{"compound": "LaAuGe", "space_group": "P63mc", "system": "compare: elements", "method": "DFT (PBEsol)", "DFT energy gap at the PBEsol level [eV]": 0.00}
{"compound": "Bi4O5Se", "space_group": "P2/c", "system": "compare: mixture", "method": "DFT (PBEsol)", "DFT energy gap at the PBEsol level [eV]": 0.72}
{"compound": "Pr3MgBi5", "space_group": "P63/mcm", "system": "compare: mixture", "method": "DFT (PBEsol)", "remark": "4f levels left out", "DFT energy gap at the PBEsol level [eV]": 0.00}
{"compound": "LiNiPO4·3H2O", "space_group": "P3", "system": "compare: mixture", "method": "DFT (PBEsol)", "DFT energy gap at the PBEsol level [eV]": 1.65}
{"compound": "KNi2Se2", "space_group": "I4/mmm", "system": "compare: mixture", "method": "DFT (PBEsol)", "DFT energy gap at the PBEsol level [eV]": 0.00, "experiment": "band gap 0 eV (a metal, no gap)"}
{"compound": "BaSrS2", "space_group": "R-3m", "system": "compare: mixture", "method": "DFT (PBEsol)", "DFT energy gap at the PBEsol level [eV]": 2.10}